RbZn4As3 in P4/mmm was studied in hybrid DFT (HSE06), where its calculated band gap E_g equals 0.69 eV. Experimentally, RbZn4As3 (P4/mmm) has a band gap of 0.58 eV (polycrystal, Arrhenius fit of intrinsic resistivity above 595 K).

Within DFT (r2SCAN), Ni3SnBiS2 in R-3m is found to have a cell volume per atom of 17.1 Å^3/atom.

dicalcium stannate in Pbam was studied in hybrid DFT (HSE06), where its high-frequency relative permittivity equals 3.48, its frequency of the lowest Γ-point optical mode equals 107 cm-1 and its top of the phonon spectrum at Γ with the LO–TO correction applied equals 664 cm-1.

Within DFT (r2SCAN), BAsO3 in R3c is found to have a high-frequency relative permittivity of 2.99, a frequency of the lowest Γ-point optical mode of 36 cm-1 and a top of the phonon spectrum at Γ with the LO–TO correction applied of 1398 cm-1.